DFT results

PET-OMat-S (machine-learned potential) run on Ti2NiAl9 in P-1 finished: E_f = -0.3 eV atom⁻¹
DFT-r2SCAN run on Ba3SrAg4S6 in Cm finished: effective mass of electrons = 0.29 mₑ
HISS+SOC run on B3PSb2 in P3m1 finished: calculated bandgap energy = 0.7 eV
optB86b-vdW run on InS (indium monosulfide) in R3m finished: volume per atom = 26 Å³/atom; vs observed: InS (Pnnm): volume = 23.29 Å³/atom (diffraction)
MACE-MPA-0+D3(BJ) (machine-learned potential) run on H2P2ZrO6 in P-3m1 finished: E_f = -2.3 eV atom⁻¹
DFT-r2SCAN run on Nb4CP2N in P-3m1 finished: crystallographic density Dx = 7.032 g/cm^3, ⟨dNN⟩ = 2.307 Å, length of lattice vector a = 3.309 Å, lattice constant c = 11.44 Å, mean distance between the niobium site and the 3 closest atoms = 2.215 Å
DFT-r2SCAN run on InGa5Sb6 in R3 finished: min. optical phonon freq. at Γ (imag. as negative) = 39.21 cm⁻¹
Stillinger-Weber (force field) run on ordered Cd0.5Hg0.5S in R3m (remark: without LO-TO splitting) finished: highest optical phonon frequency at Γ = 375 cm⁻¹
optB88-vdW run on NaO3 (sodium ozonide) in P2_1 finished: volume per atom = 13 Å³/atom; vs observed: NaO3 (Imm2): volume = 13.33 Å³/atom (diffraction)
DFT-r2SCAN run on RbLiSO4 (rubidium lithium sulfate) in F-43m finished: volume per atom = 16 Å³/atom; vs observed: RbLiSO4 (P21/c): volume = 15.01 Å³/atom (diffraction)
DFT-r2SCAN run on CdAlInO4 in Imma finished: effective mass of electrons = 0.26 mₑ
DFT-r2SCAN run on Cu4Sn in I4/m, +1.6% biaxial strain in the (001) plane, other dimensions held finished: min. optical phonon freq. at Γ (imag. as negative) = 90.46 cm⁻¹